We ran r²SCAN+rVV10 on CuAgWS4 (I222) and found that its atomic volume is 22.5 Å3/atom.

When Sr5CaAg4Zn2 (C2/m) (at 2 GPa) is calculated with SevenNet-0 (machine-learned potential), the atomic volume is 28.0 Å3/atom.

When Al8Ge (I4/mmm) is calculated with r2SCAN meta-GGA, the atomic volume is 16.1 Å3/atom.

When LiClF6 (R-3) is calculated with HSE06 hybrid DFT (remark: doubtful: it relaxed to a cell whose proportions differ from the given one's by over 8%), the atomic volume is 14.5 Å3/atom.

When ZnIn3AsTe4 (P1) is calculated with HSE06 hybrid DFT, the atomic volume is 33.0 Å3/atom.

We ran PET-OMat-S (machine-learned potential) on SrLaLiSSe2 (Cmcm) and found that its atomic volume is 26.3 Å3/atom.

We ran SevenNet-l3i5 (machine-learned potential) on HfTaMn2 (P4/mmm) and found that its atomic volume is 15.2 Å3/atom.

When AgGaSe2 (P-4m2) is calculated with MACE-MPA-0 (machine-learned potential), the atomic volume is 25.8 Å3/atom. In the lab, AgGaSe2 (I-42d) shows a volume of 24.42 Å³/atom (diffraction).

We ran OFR2 on TiSiC2 (P3m1) (-1% axial strain in the [0001] direction) and found that its atomic volume is 11.6 Å3/atom.

We ran PBEsol+D3(BJ) on CsLiCdF6 (P312) and found that its atomic volume is 17.2 Å3/atom.

We ran HSEsol on TaN (P-62m) and found that its atomic volume is 11.1 Å3/atom. In the lab, it shows a volume of 11.34 Å³/atom (diffraction).

When Y2Fe2CSi2 (C2/m) is calculated with HSE06 hybrid DFT, the atomic volume is 15.0 Å3/atom.

When TiNbSi2 (Pmc21) is calculated with r2SCAN meta-GGA, the atomic volume is 15.0 Å3/atom.

We ran DFT (PBEsol) on SrS3 (Pc) and found that its atomic volume is 23.9 Å3/atom.

When InAsO4 (I41/a) is calculated with SevenNet-l3i5 (machine-learned potential), the atomic volume is 11.4 Å3/atom.

We ran DFT (PBEsol) on HgZn3S2Te2 (R3m) and found that its atomic volume is 24.8 Å3/atom.

When AlInGaBSbAs3 (Pm) is calculated with PET-MAD-S 1.6 (machine-learned potential), the atomic volume is 22.9 Å3/atom.

When Sc3In2AlN6 (P-3m1) is calculated with DFT (PBEsol), the atomic volume is 11.2 Å3/atom.

When Zr2CSn (R-3m) is calculated with r2SCAN meta-GGA, the atomic volume is 18.2 Å3/atom.

We ran DFT (PBEsol) on Zn6Se2Te3S (P1) and found that its atomic volume is 24.4 Å3/atom.

We ran MS-B86bl on Hf2TiPt9 (P-3m1) and found that its atomic volume is 15.5 Å3/atom.

When HfTiSe2Te2 (P-3m1) (+0.5% uniaxial strain along [11-20]) is calculated with HSE06+D3(BJ), the atomic volume is 23.8 Å3/atom.

We ran optB88-vdW on Sr4GeSeI2 (P2/m) and found that its atomic volume is 36.9 Å3/atom.

We ran PET-MAD-S 1.6 (machine-learned potential) on SrMg2Bi2 (P-3m1) and found that its atomic volume is 32.4 Å3/atom.

When Re3Ru5 (P-6m2) is calculated with r2SCAN meta-GGA, the atomic volume is 13.9 Å3/atom.

When Mg3BN3 (P63/m) is calculated with DFT (PBEsol), the atomic volume is 10.1 Å3/atom. Experimentally, Mg3BN3 (P63/mmc) has a volume of 12.46 Å³/atom (diffraction).

We ran HSE12s on CaMgAg (I4mm) and found that its atomic volume is 25.4 Å3/atom.

We ran Vashishta (force field) on zinc-blende InP (F-43m) (+0.8% uniaxial strain along [110]) and found that its atomic volume is 25.3 Å3/atom. Experimentally, unstrained InP (F-43m) has a volume of 25.41 Å³/atom (diffraction).

We ran r²SCAN+SOC on KHS (R3m) and found that its atomic volume is 23.1 Å3/atom.

When Ba3Se2Te (P-3m1) is calculated with DFT (PBEsol), the atomic volume is 37.2 Å3/atom.

When InSn (P4/mmm) (+2% uniaxial strain along [100]) is calculated with optPBE-vdW (remark: doubtful: the k-mesh, or the interpolation on it, may be too coarse), the atomic volume is 28.8 Å3/atom.

We ran SevenNet-0 (machine-learned potential) on RbPtO6Cl (P312) and found that its atomic volume is 15.4 Å3/atom.